DFT results

formula, symmetry, case, functional, remark, result, observed
tetragonal Pb2Pd2Y, "I4/mmm, tetragonal", -, LAK, doubtful: it relaxed to a cell whose proportions differ from the given one's by over 8%, electronic density of states near the Fermi level (within about 0.2 eV) 0.661 states/eV per atom, -
MgZnS2, P1, P1 order, DFT (PBEsol), -, ΔEf -1.10 eV/atom, -
rhombohedral Ag4HgAs2, "R-3m, rhombohedral", -, MS-PBEl, -, electronic density of states near the Fermi level (within about 0.2 eV) 0.350 states/eV per atom, -
hexagonal Al3MnY3Si2, "P-62m, hexagonal", -, PBEsol+SOC, -, net magnetization 0.22 μB/atom, -
PbO2, C2/m, -, MACE-MPA-0 (machine-learned potential), -, volume per atom 15.4 Å3/atom, PbO2 (P42/mnm): volume 13.88 Å³/atom (diffraction)
triclinic Cd2Ag5, "P-1, triclinic", -, PET-MAD-S 1.6 (machine-learned potential), -, lowest q = 0 optical phonon frequency ν_opt (minus sign if imaginary) 71.38 cm-1, -
orthorhombic Al5AuMoTa, "Pmm2, orthorhombic", +0.5% biaxial strain in the (100) plane, hybrid DFT (HSE06), -, volume per atom 15.6 Å3/atom, -
C32H16B2Co2O8, P-1, +2.4% uniaxial strain along [100], rVV10, -, calculated minimum direct energy gap 1.658 eV, -
rhombohedral Fe6C3N2, "R-3m, rhombohedral", on the lattice of Al6C3N2, hybrid DFT (HSE06), -, electronic density of states near the Fermi level (within about 0.4 eV) 0.266 states/eV per atom; spin polarization near the Fermi level 4.77 %; maximum local spin moment 3.844 Bohr magnetons, -
tetragonal SnGeSi4N8, "I-4, tetragonal", -, vdW-DF-cx, -, calculated minimum direct energy gap 2.508 eV, -
cubic AlCoRuZr, "F-43m, cubic", on the lattice of ZrRuCoGa, PBEsol+SOC, -, net magnetization 0.00 μB/atom, -
hexagonal diamond Si, P63/mmc, +0.75% shear strain between [0001] and [1-100], mBJ, -, orientationally averaged effective hole mass (harmonic average) 0.305 mₑ, unstrained Si (Fd-3m): hole mass 0.49 m_e (300 K)
wurtzite-derived Zn2PN3, -, -, DD-r2SCANH, -, calculated band-gap energy 4.66 eV, "optical gap 3.7 eV (at an unstated temperature, by diffuse reflectance spectroscopy, on a powder)"
rhombohedral calcium hafnium sulfide (CaHfS3), "R-3, rhombohedral", -, MACE-MPA-0 (machine-learned potential), -, lowest q = 0 optical phonon frequency ν_opt (minus sign if imaginary) 63.60 cm-1, -
cubic lead scandium tantalate, "Fm-3m, cubic", -, DFT (r2SCAN), -, orientationally averaged effective hole mass (harmonic average) 0.502 mₑ, -
SrZnO2, R-3m, +1% biaxial strain in the (10-10) plane, DFT (PBEsol), -, volume per atom 18.7 Å3/atom, unstrained SrZnO2 (Pnma): volume 13.90 Å³/atom (diffraction)